Simulation summary

Q: What does r2SCAN give for Co3AgN (Pm-3m)?
A: The magnetic moment is 1.0 μB per atom.

In experiments on MnMoO4 (monoclinic, C2/m), the density is 4.05 g/cm³ (298 K).
Task: estimate the r2SCAN+U result for wolframite-type MnMoO4 (P2/c, no. 13).
Answer: mass per unit volume 5.20 g/cc

Experiment gives KSnSb (P63mc) an optical gap of 0.54 eV (from a Tauc plot for an indirect gap, at an unstated temperature, by diffuse reflectance).
Q: What does r2SCAN give for hexagonal potassium tin antimonide KSnSb (P6_3mc, no. 186)?
A: The calculated VBM–CBM gap is 0.6 eV.

Task: estimate the r2SCAN result for triclinic rubidium sodium iridium oxide RbNaIrO4 (P-1, no. 2).
Answer: calculated smallest direct gap 1.04 eV

Task: estimate the r2SCAN result for rhombohedral cesium magnesium tin oxide Cs2MgSn3O8 (R-3m, no. 166).
Answer: shear modulus of elasticity 31 GPa and E 81 GPa

Task: estimate the r2SCAN+D4 result for (PBrCl2)(POBr3) (P-1).
Answer: calculated smallest direct gap 3.25 eV

Q: What does r2SCAN give for orthorhombic hafnium titanium chromium germanide HfTi2Cr3Ge3 (Pnma, no. 62)?
A: The site magnetic moment (max.) is 2.78 μB, the magnetisation μ0M is 0.00 T and the absolute value of the spin polarization at EF is 0.0 %.

Q: What does r2SCAN give for Na2La2(CN2)3(N3)2 (C2/m)?
A: The magnetic moment is 0.0 μB per atom.

In experiments on GaPO4 (trigonal, P3121), the formation enthalpy is -1413 kJ/mol.
Q: What does r2SCAN give for monoclinic GaPO4 (C2, no. 5)?
A: The ΔEf is -2.3 eV per atom.

Task: estimate the r2SCAN+U result for Li2CoBr4 (Cmmm).
Answer: magnetic moment 0.0 μB per atom

Q: What does r2SCAN give for Ba5PdPb2 (Fmmm)?
A: The ΔEf is -0.6 eV per atom.

Q: What does r2SCAN+U give for monoclinic Li2Co2(SO4)3 (C2, no. 5)?
A: The magnetic moment is 0.0 μB per atom.

Q: What does HSE06 give for monoclinic lithium magnesium aluminum fluoride LiMgAlF6 (P2, no. 3)?
A: The calculated smallest direct gap is 10.24 eV.

Task: estimate the r2SCAN result for monoclinic TlGa2ClF6 (Cm, no. 8).
Answer: average volume per atom 15 Å³/atom

Measurements on Fe2O3 (maghemite (γ)) find a saturation moment per atom of 0.476 μB (0 K).
Q: What does HSE06 give for orthorhombic iron oxide Fe2O3 (Cmc2_1, no. 36)?
A: The magnetic moment is 0.0 μB per atom.

Q: What does PBE give for Cs2Zn3Te4 (Ibam)?
A: The mass per unit volume is 4.94 g/cc, the energy above the convex hull of competing phases is -8 meV atom⁻¹ and the atomization energy per atom is 2.32 eV per atom.

Experiment gives ZnMoO4 (P-1) a formation enthalpy of -1139.7 kJ/mol.
Task: estimate the r2SCAN+U result for tetragonal zinc molybdenum oxide ZnMoO4 (I-4, no. 82).
Answer: ΔEf -1.8 eV per atom

Task: estimate the r2SCAN result for tetragonal Fe3GeN (P-4m2, no. 115) (remark: the magnetic order is undecided).
Answer: site magnetic moment (max.) 2.48 μB, magnetisation μ0M 0.00 T, absolute value of the spin polarization at EF 0.0 % and energy of the lowest non-ferromagnetic order relative to the ferromagnetic state -23 meV per magnetic atom

Q: What does r2SCAN give for orthorhombic tantalum manganese phosphide TaMnP (Pnma, no. 62)?
A: The average volume per atom is 13 Å³/atom.

Q: What does r2SCAN give for tetragonal zirconium manganese germanide Zr2MnGe2 (P4/mbm, no. 127)?
A: The site magnetic moment (max.) is 3.61 μB, the magnetisation μ0M is 0.36 T, the absolute value of the spin polarization at EF is 42 % and the energy of the lowest non-ferromagnetic order relative to the ferromagnetic state is 7.1 meV per magnetic atom.

Task: estimate the r2SCAN result for Ca2LaPb (P4/mmm).
Answer: site magnetic moment (max.) 0.16 μB, magnetisation μ0M 0.04 T, absolute value of the spin polarization at EF 46 % and energy of the lowest non-ferromagnetic order relative to the ferromagnetic state 1.7 meV per magnetic atom

Task: estimate the r2SCAN linear response, mean field result for CaFeO2 (P-421m).
Answer: molecular-field Néel point from a linear-response calculation 579 K

Task: estimate the r2SCAN result for c-Na3PSe4.
Answer: magnetic moment 0.0 μB per atom

Task: estimate the r2SCAN result for triclinic Ca2Mn3Si5N10 (P1, no. 1).
Answer: site magnetic moment (max.) 3.92 μB, magnetisation μ0M 0.00 T and energy of the lowest non-ferromagnetic order relative to the ferromagnetic state -204 meV per magnetic atom